First-principles data

terbium vanadate [I4₁/amd] was studied in r2SCAN, where its incompressibility equals 143 GPa. Measurements on TbVO4 (I41/amd) find a bulk modulus of 122 GPa (zircon, powder, 300 K, high-pressure synchrotron XRD). Within r2SCAN, the (110) surface plane of VCo₂B₄ [Immm] (without spin polarization) is found to have a work function φ of 4.99 eV. Within r2SCAN+U, CaZn8Fe3(PO4)8 [P-1] is found to have a density ρ of 3.85 g/cm³ and a ΔE vs. competing phases of 10 meV/atom. Ag16Zn8SbSi7O32 [P1] was studied in r2SCANh, where its density ρ equals 6.05 g/cm³ and its ΔE vs. competing phases equals 40 meV/atom. The (001) surface plane of Ti₄TaMo [C2/m] was studied in r2SCAN, where its work function φ equals 3.65 eV. Within r2SCAN+rVV10, InMoO₄ [P2/c] is found to have a volume per atom of 11.7 Å³ per atom. Within r2SCAN, the (102̄) surface plane of tricalcium magnesium disilicate [P2₁/c] is found to have a γ_surf of 1.23 J m⁻². cubic strontium ferrate(IV) was studied in r2SCAN+rVV10, where its rigidity modulus equals 108 GPa and its modulus of elasticity equals 265 GPa. MgNi₃P₂ [C2/m] was studied in PBEsol, where its area-weighted mean surface energy from the Wulff construction equals 1.354 J m⁻², its relative area of the most exposed facet family in the Wulff construction equals 40 %, its flatness of the equilibrium crystal habit equals 1.02, its degree of elongation of the equilibrium particle shape equals 1.05, its sphericity of the Wulff shape equals 0.92 and its E_form (5 nm NP) equals -0.509 eV per atom. Within r2SCAN, the (011) surface plane of MnRh₅Zn₆ [Immm] is found to have a work function φ of 4.04 eV. Ce₂AuO₂ [I4/mmm] was studied in r2SCAN, where its ΔH_f equals -2.71 eV per atom. The (101̄0) surface plane of LuGaO₃ [P6₃/mmc] was studied in r2SCAN, where its γ_surf equals 1.12 J m⁻². GdClF₂ [Cmcm] was studied in r2SCAN+U ΔSCF, scaled to measurement, where its estimated lowest 4f→5d absorption energy of Ce³⁺ equals 4.65 eV. YPt₂Al₂ [I4/mmm] was studied in r2SCAN, where its rigidity modulus equals 29 GPa and its modulus of elasticity equals 80 GPa. Within r2SCAN, La₂Zr₂N₃ [C2/m] is found to have a theoretical band gap of 0.00 eV. Zr₄C₃ [C2/m] was studied in r2SCAN, where its density ρ equals 6.38 g/cm³, its ΔE vs. competing phases equals 116 meV/atom, its energy of cohesion equals 7.32 eV per atom and its density of states at the Fermi energy equals 0.32 per eV per atom. Within band alignment in G0W0 (on r2SCAN's bands), the (101) surface plane of RbInTe [Pnma] is found to have a quasiparticle ionisation energy (IE) from G_0W_0 of 3.91 eV and a G0W0 electron affinity of the most stable surface of 2.18 eV. The (001) surface of KSn3As3 [Pnma] was studied in r2SCAN, where its γ_surf equals 0.24 J m⁻². lanthanum oxysulfate [C2/c] was studied in r2SCAN+rVV10, where its density ρ equals 5.51 g/cm³, its ΔE vs. competing phases equals -134 meV/atom and its energy of cohesion equals 6.20 eV per atom. Measurements on La2O2(SO4) (C2/c) find a density of 5.56 g/cm³ (directly measured, not X-ray density). Within r2SCAN, Co₇Ni₂ [P3̄1m] is found to have a volume per atom of 10.7 Å³ per atom. Within HSE06, ditellurium pentoxide [P2₁] is found to have a theoretical minimum vertical gap between the valence and conduction bands of 3.42 eV and a theoretical E_gap with SO coupling of 3.21 eV. NaZn2GaSe4 [I-42m] was studied in r2SCAN+rVV10, where its volume per atom equals 24.3 Å³ per atom. Within r2SCAN, HfIn [P4/mmm] is found to have a volume per atom of 21.3 Å³ per atom. Within r2SCAN+U, scaled to measurement, schafarzikite-type zinc antimonite is found to have a Mn²⁺ emission energy (r2SCAN+U) of 1.66 eV.